Calculated properties

formula & space group & system & method & remark & result & experimental value \\
\hline
Cu$_2$Ti & Fd$\bar{3}$m & - & r²SCAN & doubtful: two programs disagree under PBEsol & maximum spin magnetic moment on a single atom 1.411 μB & - \\
NbCrSr$_2$O$_6$ & C2/m & +2% axial strain in the [010] direction & CAM-B3LYP & not the ground state & maximum spin magnetic moment on a single atom 2.568 μB; E(ε) − E(0) 4.138 meV atom⁻¹; uniaxial tensile stress (negative in compression) 5.393 GPa & - \\
RuLaRa$_2$O$_6$ & Fm$\bar{3}$m & - & r2SCAN+rVV10 & not the ground state & maximum spin magnetic moment on a single atom 1.804 μB & - \\
OsFrF$_6$ & R$\bar{3}$m & ε$_{biax}$ = +2% in the (10$\bar{1}$0) plane, all other strains zero & r2SCAN+D3(BJ)-ATM & - & maximum spin magnetic moment on a single atom 1.676 μB; E(ε) − E(0) 1.679 meV atom⁻¹; average in-plane stress (tensile positive) 0.654 GPa & - \\
RuCaO$_4$F & C2/m & - & HSE & - & maximum spin magnetic moment on a single atom 0.435 μB & - \\
FeK$_2$GeTe$_4$ & I$\bar{4}$2m & +1% strain along the [001] axis, no transverse cell relaxation & WC & - & maximum spin magnetic moment on a single atom 3.151 μB & - \\
Ba2LaRuO6 & R-3 & +1.5% biaxial strain in the (0001) plane & HISS & not the ground state & maximum spin magnetic moment on a single atom 1.987 μB; E(ε) − E(0) 4.549 meV atom⁻¹; average in-plane stress (tensile positive) 3.177 GPa & unstrained Ba2LaRuO6 (P-1): ordered moment = 1.96 μB (powder, for Ru, neutron diffraction) \\
MnCN$_2$ (manganese carbodiimide) & P$\bar{6}$m2 & - & HSE & - & maximum spin magnetic moment on a single atom 4.508 μB & - \\
AlCoTi$_2$ & F$\bar{4}$3m & - & HSEsol & doubtful & maximum spin magnetic moment on a single atom 1.476 μB & - \\
MnTe (manganese telluride) & Cmc2$_1$ & - & MN15-L & - & maximum spin magnetic moment on a single atom 4.521 μB & MnTe (NiAs type, P63/mmc): ordered moment = 5 μB (for Mn) \\
GaAlCuO$_4$ & Imma & - & HSE & - & maximum spin magnetic moment on a single atom 0.803 μB & - \\
GaV$_3$O$_8$ & Cm & -2.4% axial strain in the [010] direction & r²SCAN & - & maximum spin magnetic moment on a single atom 0.753 μB; E(ε) − E(0) 4.861 meV atom⁻¹; uniaxial tensile stress (negative in compression) -5.826 GPa & - \\
Fe$_2$Sb$_2$O$_7$ & C2/m & with the lattice vectors of Fe$_2$As$_2$O$_7$ & HSE & doubtful: it relaxed to a cell whose proportions differ from the given one's by over 8% & maximum spin magnetic moment on a single atom 3.515 μB & - \\
CdCoS2 & P-4m2, no. 115 & - & LDA & not the ground state & maximum spin magnetic moment on a single atom 2.230 μB & - \\
tetragonal copper nitroprusside (CuFeC$_5$N$_6$O) & - & ε$_{biax}$ = +2.4% in the (001) plane, all other strains zero & HSE & - & maximum spin magnetic moment on a single atom 0.815 μB; E(ε) − E(0) 11.11 meV atom⁻¹; average in-plane stress (tensile positive) 3.472 GPa & - \\
cubic VCsF$_3$ & - & - & r2SCAN+D3(BJ) & - & maximum spin magnetic moment on a single atom 2.456 μB & - \\